DFT results

With r2SCAN+rVV10, we obtain for K2AuP (space group Cmcm) an enthalpy of formation of -0.58 eV atom⁻¹.

Calculations on K3PO4 (space group Pnma) with r2SCAN yield a G-modulus of 21 GPa and a Young's modulus (Y) of 55 GPa.

With r2SCAN, we obtain for YTa3N6 (space group P21/m) an enthalpy of formation of -1.38 eV atom⁻¹.

With r2SCAN+rVV10, we obtain for Ti5In2Sb (space group I4/mcm) an enthalpy of formation of -0.27 eV atom⁻¹.

Calculations on L12 YTl3 with derived from the RPA on formation and cohesion (on r2SCAN's orbitals) yield a compound formation energy per thallium atom in the random phase approximation of -0.36 eV.

Calculations on the (0001) surface plane of Nd2Th3 (space group R-3m) with r2SCAN yield a work function φ of 3.44 eV.

Calculations on paramelaconite (Cu4O3) with r2SCAN+U+rVV10 yield a calculated Eg (direct) of 1.34 eV. Experiment gives Cu4O3 (tetragonal paramelaconite, I41/amd) a smallest direct gap of 1.65 eV (film, UV-vis transmittance and reflectance).

Calculations on CaAl12Si4O27 (space group P-3) with r2SCAN+rVV10 yield a net magnetization of 0.00 μ_B/atom.

Calculations on Ti2VO5 (space group C2/c) with HSE06 yield a calculated Eg (direct) of 1.39 eV, a density of 4.44 g/cm^3 and a decomposition energy ΔEd (compound minus competing phases) of 18 meV per atom.

With r2SCAN, we obtain for the (10-13) surface plane of B35 FeGe a surface formation energy of 1.36 J/m^2.

With r2SCAN, we obtain for Cu2GeTe2Se (space group Cc) a net magnetization of 0.00 μ_B/atom.

With HSE06, we obtain for NaLi2BP2O8 (space group P-1) a calculated Eg (direct) of 8.02 eV.